Calculated properties

Crystal, Space group, System, lab value, Theory, Result
RuVCa3O7, "I4mm, tetragonal", -, -, PBE+U, cell length a 3.871 angstrom; cell length c 19.54 angstrom
NaBr, "Pm-3m, cubic", -, "NaBr (rock salt, Fm-3m): density = 3.202 g/cm³ (300 K, X-ray density)", DFT (PBE), cell length a 3.733 angstrom; mass per unit volume 3.285 g/cm^3; mean NN distance 3.233 angstrom; min. NN distance for Na 3.233 angstrom
Sn3MgO4, "Pmm2, orthorhombic", at 4.5 GPa, -, rev-vdW-DF2, cell length a 3.738 angstrom; lattice parameter b 7.660 angstrom; cell length c 4.406 angstrom; mass per unit volume 5.849 g/cm^3; mean NN distance 2.097 angstrom
AlTaO4, P2/c, at 5 GPa, "AlTaO4 (alumotantite, Pbcn) at ambient pressure: density = 7.47 g/cm³", DFT (PBE), cell length a 4.533 angstrom; lattice parameter b 5.465 angstrom; cell length c 4.895 angstrom; mass per unit volume 7.451 g/cm^3; mean NN distance 1.901 angstrom; average nearest-neighbor distance at the 8-coordinate Al site 2.181 angstrom
B2 CsI, -, at 3 GPa, "CsI (CsCl type (B2), Pm-3m) at ambient pressure: a = 4.56 Å (298 K); CsI (Pm-3m) at ambient pressure: density = 4.51 g/cm³ (298 K, unactivated)", DFT (r2SCAN), cell length a 4.372 angstrom; mass per unit volume 5.164 g/cm^3; mean NN distance 3.786 angstrom; shortest Cs–neighbor distance in the first coordination shell 3.786 angstrom; longest Cs–X distance (X = first-shell neighbor) 3.786 angstrom; change in cell volume -14.93 %
Mg2LaKO4, "P4/mmm, tetragonal", -3% biaxial strain in the (001) plane, -, DFT (PBEsol), cell length a 3.914 angstrom; cell length c 7.211 angstrom; mass per unit volume 4.367 g/cm^3; mean NN distance 2.141 angstrom; shortest Mg–neighbor distance in the first coordination shell 1.966 angstrom; longest Mg–X distance (X = first-shell neighbor) 1.966 angstrom
B2 TiNi, -, -, "a = 3.02 Å (CsCl type), density = 6.45 g/cm³ (austenite, typical value for wire)", DFT (PBE), cell length a 3.009 angstrom; mass per unit volume 6.492 g/cm^3; mean NN distance 2.606 angstrom; min. NN distance for Ni 2.606 angstrom
Zn5Ni4Pt, "C2/m, monoclinic", +3% uniaxial strain along [100], -, DFT (PBEsol), cell length a 7.890 angstrom; lattice parameter b 3.741 angstrom; cell length c 8.275 angstrom; mass per unit volume 10.33 g/cm^3; mean NN distance 2.483 angstrom; shortest Ni–neighbor distance in the first coordination shell 2.459 angstrom
GaNiAgF6, "P-31c, trigonal", -, -, PBE+U, cell length a 5.426 angstrom; cell length c 8.934 angstrom
HgCd2Te3, "C222, orthorhombic", +3% biaxial strain in the (001) plane, -, DFT (PBE), cell length a 6.831 angstrom; lattice parameter b 20.49 angstrom; cell length c 6.368 angstrom; mass per unit volume 6.024 g/cm^3; mean NN distance 2.890 angstrom; shortest Te–neighbor distance in the first coordination shell 2.888 angstrom
Mo2Ti2CN3, "P3m1, trigonal", -1% uniaxial strain along [0001], -, DFT (PBE), cell length a 2.896 angstrom; cell length c 11.06 angstrom; mass per unit volume 7.061 g/cm^3; mean NN distance 2.155 angstrom; shortest N–neighbor distance in the first coordination shell 2.138 angstrom; longest N–X distance (X = first-shell neighbor) 2.207 angstrom
RuIr2NbO8, Imm2, -, -, DFT (PBEsol), cell length a 6.451 angstrom; lattice parameter b 6.567 angstrom; cell length c 6.158 angstrom; mass per unit volume 8.993 g/cm^3; mean NN distance 1.971 angstrom
TaMoC2, P4/mmm, +1% uniaxial strain along [110], -, DFT (PBE), cell length a 3.141 angstrom; cell length c 4.418 angstrom; mass per unit volume 11.47 g/cm^3; mean NN distance 2.208 angstrom; shortest Ta–neighbor distance in the first coordination shell 2.208 angstrom; longest Ta–X distance (X = first-shell neighbor) 2.234 angstrom
Ti2CCl2, P-3m1, -, "a = 3.228, c = 8.697 Å (powder XRD)", rVV10, cell length a 3.247 angstrom; cell length c 8.630 angstrom; mass per unit volume 3.765 g/cm^3; mean NN distance 2.312 angstrom
Al4CoRhW2, "R-3m, rhombohedral", at 12 GPa, -, DFT (PBE), cell length a 4.236 angstrom; cell length c 20.72 angstrom; mass per unit volume 9.863 g/cm^3; mean NN distance 2.567 angstrom; average nearest-neighbor distance at the 14-coordinate W site 2.765 angstrom
Ag, "Fm-3m, cubic", -, "a = 4.08 Å (cubic, 300 K), density = 10.49 g/cm³ (at STP)", DFT (r2SCAN), cell length a 4.107 angstrom; mass per unit volume 10.35 g/cm^3; mean NN distance 2.904 angstrom; min. NN distance for Ag 2.904 angstrom